Simulation summary

DFT (LDA) run on InAlTe2 [R-3m] finished: density of states within about 0.2 eV of the Fermi level = 0.185 states/eV per atom, mean Fermi velocity = 6.840 10⁵ m/s
DFT (PBE) run on Hf3CN2 [P-3m1], +2% uniaxial strain along [0001] finished: density of states within about 0.2 eV of the Fermi level = 0.262 states/eV per atom
DFT (LDA) run on TiMoS₂Te₂ [P6̄m2, #187], -0.75% (0001) biaxial strain finished: density of states within about 0.2 eV of the Fermi level = 0.657 states/eV per atom, largest spin moment on one atom = 0.000 μB
PBE+rVV10L run on HfTaVSi₆ [P2, #3] finished: density of states within about 0.2 eV of the Fermi level = 0.268 states/eV per atom
DFT (PBE) run on TiNiGeSi [Pm], +1% uniaxial strain along [100] finished: density of states within about 0.2 eV of the Fermi level = 0.619 states/eV per atom, energy relative to the unstrained cell = 0.691 meV/atom, uniaxial stress, positive in tension = 1.568 GPa
DFT (r2SCAN) run on Hf₃SSe₄Te [P3m1, #156] finished: density of states within about 0.2 eV of the Fermi level = 0.119 states/eV per atom
DFT (PBEsol) run on titanium carbide [Fm3̄m, #225], using the TiN cell parameters finished: density of states within about 0.2 eV of the Fermi level = 0.144 states/eV per atom, shear modulus (Hill average) = 217.8 GPa, Young's modulus (Hill average) = 538.1 GPa, elastic constant C11 = 715.0 GPa, elastic constant C12 = 150.7 GPa, elastic constant C44 = 183.0 GPa [measured: unstrained TiC (Fm-3m): Young's modulus = 450 GPa (refractory fibre), C11 = 500 GPa, C12 = 110 GPa (single crystal), C44 = 175 GPa; unstrained TiC (face centered cubic, Fm-3m): shear modulus = 186 GPa]
AM05 run on FePd₃Cu₃Al [P4̄m2, #115] finished: density of states within about 0.2 eV of the Fermi level = 0.613 states/eV per atom, spin polarisation near the Fermi level = -61.33 %, largest spin moment on one atom = 3.081 μB
DFT (PBE) run on Ru₂MoCN₂ [P3m1, #156] finished: density of states within about 0.2 eV of the Fermi level = 0.371 states/eV per atom
r2SCAN+D3(BJ) run on TaPt₂Te₆ [C2/m, #12], under 3 GPa finished: density of states within about 0.2 eV of the Fermi level = 0.442 states/eV per atom
DFT (PBE) run on PbSiGe2 [Pmm2], +6.75% shear strain between [100] and [001] finished: density of states within about 0.2 eV of the Fermi level = 0.097 states/eV per atom
DFT (r2SCAN) run on Au₂BiCl [R3m, #160] finished: density of states within about 0.2 eV of the Fermi level = 0.262 states/eV per atom, mean Fermi velocity = 6.429 10⁵ m/s
DFT (PBEsol) run on Li₃Cu₃PAs [P3m1, #156], +1% [11̄00] uniaxial strain finished: density of states within about 0.2 eV of the Fermi level = 0.062 states/eV per atom, energy relative to the unstrained cell = -0.110 meV/atom, uniaxial stress, positive in tension = 0.028 GPa
DFT (PBE) run on V₂W₃ [C2/m, #12] finished: density of states within about 0.2 eV of the Fermi level = 0.642 states/eV per atom
MS2 run on copper thiophosphate [Pm, #6] finished: density of states within about 0.2 eV of the Fermi level = 0.383 states/eV per atom
DFT (r2SCAN) run on PtCu₅ [P3̄m1, #164] finished: density of states within about 0.2 eV of the Fermi level = 0.314 states/eV per atom
DFT (LDA) run on A15 Nb₃Au, +4.5% [110] uniaxial strain finished: density of states within about 0.2 eV of the Fermi level = 1.380 states/eV per atom
DFT (PBEsol) run on RuCoNiSi₆ [I4mm, #107] finished: density of states within about 0.2 eV of the Fermi level = 0.395 states/eV per atom
DFT (LDA) run on NbWS₂Se₂, two-dimensional (2D) nanosheet, biaxial strain ε∥ = +1.5% finished: density of states within about 0.2 eV of the Fermi level = 0.475 states/eV per atom
WC run on Cu₂Ag₅In₃ [Pm, #6] finished: density of states within about 0.2 eV of the Fermi level = 0.311 states/eV per atom
DFT (r2SCAN) run on bcc lithium finished: density of states within about 0.2 eV of the Fermi level = 0.447 states/eV per atom, mean Fermi velocity = 9.120 10⁵ m/s, Drude plasma energy (mean over directions) = 6.894 eV, resistivity times mean free path, ρλ (mean over directions) = 9.685 10⁻¹⁶ Ω m² [measured: plasma energy = 6.4 eV (by fitting optical data)]
DFT (PBE) run on ordered CoGe₀.₅Si₀.₅ [Pmc2₁, #26], using the Pd₂GeSi cell parameters (remark: doubtful) finished: density of states within about 0.2 eV of the Fermi level = 0.874 states/eV per atom
DFT (LDA) run on SnMoSe₄ [P2/m, #10] finished: density of states within about 0.2 eV of the Fermi level = 0.539 states/eV per atom
DFT (PBE) run on Hg2Mn2SeTe3 [P3m1] finished: density of states within about 0.2 eV of the Fermi level = 0.385 states/eV per atom, largest spin moment on one atom = 3.113 μB